Computed values

MS1 gives Pb2FeSbO6 (Fm-3m) (remark: not the ground state; doubtful: the cell isn't fully relaxed) an average volume per atom of 12.5 Å3/atom.
DFT-HSE06 gives CdGa$_{4}$P$_{4}$S (R3m) (biaxial ε$_{∥}$ = -0.75%, (10$\bar{1}$0) plane) a calculated minimum direct energy gap of 2.398 eV, an energy relative to the unstrained structure of 1.559 meV atom⁻¹ and an average in-plane stress (σ$_{xx}$ + σ$_{yy}$)/2 (tensile > 0) of -1.343 GPa.
DFT-r2SCAN predicts that Ba$_{2}$InO$_{6}$W (Fm$\bar{3}$m) (cell parameters taken from Ba$_{2}$WAlO$_{6}$) has a bulk modulus K of 284 GPa.
DFT-r2SCAN predicts that tetragonal O$_{4}$TiZn$_{2}$ (biaxial ε$_{∥}$ = +1.5%, (001) plane) (remark: doubtful) has an orientationally averaged effective hole mass (harmonic average) of 1.740 m0.
rev-vdW-DF2 predicts that Al2SSe2 (P-3m1) has an electron effective mass m* of 0.31 m0.
SevenNet-l3i5 (machine-learned potential) predicts that Ag$_{2}$BaS$_{2}$SeSnTe (P1) has a formation energy per atom of -0.70 eV atom⁻¹.
DFT-PBEsol predicts that S$_{2}$Sc$_{3}$Se$_{2}$ (C2/m) (under uniaxial strain of +2% in the [010] direction, other dimensions fixed) has an average DOS within approximately ±0.2 eV of the Fermi level of 0.448 states/eV per atom, an energy relative to the unstrained structure of 2.987 meV atom⁻¹ and an axial stress under uniaxial loading (tensile positive) of 2.330 GPa.
DFT-PBEsol gives Bi-IV (uniaxial strain ∥ [010]: -2%) a length of lattice vector a of 11.45 angstrom, a b of 6.527 angstrom, a unit-cell edge length c of 6.567 angstrom, a theoretical density of 11.31 g/cc, an average nearest-neighbor distance ⟨d$_{NN}$⟩ of 3.288 angstrom and a shortest Bi–neighbor distance in the first coordination shell of 3.238 angstrom. In the lab, Bi (Cmce) shows a = 4.53, c = 4.87 Å (film, 1 layer, 295 K, STM, on the paper's own axes). In the lab, unstrained Bi (R-3m) shows a density of 9747 kg/m³, or 9.747 g/cm³ (293 K).
rSCAN predicts that F$_{6}$NiPb$_{2}$ (P$\bar{3}$m1) (remark: doubtful: it includes the strain energy of another functional's geometry) has a formation energy per atom of -2.45 eV atom⁻¹.
HISS predicts that C10H8As3O6Nb (C2) has a calculated minimum direct energy gap of 2.777 eV and an orientationally averaged effective hole mass (harmonic average) of 2.541 m0.
DFT-PBEsol predicts that CoFeHf$_{2}$ (P4/mmm) (remark: doubtful) has a unit-cell edge length c of 6.184 angstrom.
DFT-PBEsol predicts that monoclinic AlNbO$_{4}$ (C2/m) (uniaxial strain ∥ [010]: -1.6%) has an average volume per atom of 11.7 Å3/atom.
DFT-r2SCAN predicts that B$_{2}$Ni$_{4}$PdPt (Amm2) (biaxial ε$_{∥}$ = +1.6%, (001) plane) has an average DOS within approximately ±0.2 eV of the Fermi level of 0.642 states/eV per atom, an energy relative to the unstrained structure of 4.699 meV atom⁻¹ and an average in-plane stress (σ$_{xx}$ + σ$_{yy}$)/2 (tensile > 0) of 4.527 GPa.
PET-OMat-S (machine-learned potential) predicts that HgS$_{3}$SeZn$_{3}$ (Amm2) has a formation energy per atom of -0.61 eV atom⁻¹.
PET-MAD-S 1.6 (machine-learned potential) gives Pt10GaPb (Pmmm) (remark: without LO-TO splitting) a top zone-centre optical mode of 190 1/cm.
DFT-PBEsol predicts that STi$_{2}$Zr (Cmcm) has a bulk modulus K of 151 GPa.
DFT-PBEsol gives Zr2Pd7 (C2/m) a theoretical density of 10.62 g/cc, an average nearest-neighbor distance ⟨d$_{NN}$⟩ of 2.597 angstrom, a length of lattice vector a of 4.942 angstrom, a b of 9.088 angstrom, a unit-cell edge length c of 6.896 angstrom and a β angle of the conventional unit cell of 110.5 degrees.
PBEsol+DMFT gives B$_{4}$PtV$_{3}$ (Pmmm) a largest lasting magnetic moment of any d shell in the paramagnetic regime of 0.321 μB, a maximum equal-time d-shell moment of 1.827 μB and a quasi-particle mass in units of the bare band mass of 1.258.
MACE-MPA-0 (machine-learned potential) predicts that CuGeLa (P$\bar{6}$m2) (biaxial ε$_{∥}$ = +1.5%, (0001) plane) has an energy relative to the unstrained structure of 3.409 meV atom⁻¹ and an average in-plane stress (σ$_{xx}$ + σ$_{yy}$)/2 (tensile > 0) of 1.593 GPa.
r2SCANh predicts that F$_{6}$OsSr (R$\bar{3}$m) has a largest atomic spin magnetic moment of 1.223 μB.
PBE0 gives Ag$_{2}$Al$_{2}$S$_{3}$Te (C2) (uniaxial strain ∥ [001]: +1.6%) a calculated electronic band gap of 3.27 eV.
DFT-HSE06 gives As$_{2}$C$_{2}$Te$_{3}$ (Pnma) a calculated electronic band gap of 0.53 eV.
SG4 gives Ga$_{3}$NbZr$_{4}$ (I4/mmm) a power reflection coefficient at 589 nm of 61.62 %, a RI at 589 nm of 4.308, an Im(ñ) at 589 nm of 4.089, a RI at 193 nm of 1.195 and an Im(ñ) at 193 nm of 2.267.
rVV10 predicts that C$_{22}$H$_{12}$N$_{2}$O$_{2}$S (P$\bar{1}$) (external pressure of 1 GPa) has an average volume per atom of 9.3 Å3/atom. Experiment gives C22H12N2O2S (P-1) at ambient pressure a volume of 10.21 Å³/atom (173 K, diffraction).
PET-MAD-S 1.6 (machine-learned potential) gives HgZn7S7Se (P3m1) a Hill-averaged shear modulus G$_{H}$ of 29.71 GPa, a VRH-averaged elastic modulus E of 78.09 GPa, an elastic stiffness coefficient c$_{11}$ of 109.6 GPa, an elastic stiffness coefficient c$_{12}$ of 52.52 GPa, an elastic stiffness coefficient c$_{13}$ of 42.87 GPa and an elastic stiffness coefficient c$_{33}$ of 136.0 GPa.
DFT-r2SCAN gives Pt$_{7}$Sc (Fm$\bar{3}$m) an average volume per atom of 15.6 Å3/atom.
DFT-r2SCAN predicts that CoFe$_{4}$Se$_{8}$ (C2/m) has a magnetic moment of 0.74 μ_B/atom.
AM05 gives zinc-blende CdSe (F-43m) (+0.8% biaxial strain in the (110) plane) an average volume per atom of 28.8 Å3/atom. Experiment gives unstrained CdSe (P63mc) a volume of 28.05 Å³/atom (diffraction).
HSE06+D3(BJ) predicts that C$_{12}$H$_{18}$Cd$_{2}$Cl$_{4}$N$_{6}$Te$_{2}$ (P$\bar{1}$) has a softest optical mode frequency at q = 0 (negative if unstable) of 36.71 1/cm.
HSE12 predicts that Ni2MnFe (P4/mmm) has a calculated electronic band gap of 0.00 eV.
DFT-r2SCAN gives HfTiW2Si4 (Pmmm) a formation energy per atom of -0.14 eV atom⁻¹.
DFT (LDA) predicts that C$_{14}$H$_{8}$N$_{2}$Se$_{3}$ (Pca2$_{1}$) (external pressure of 4 GPa) has an electron effective mass m* of 2.48 m0.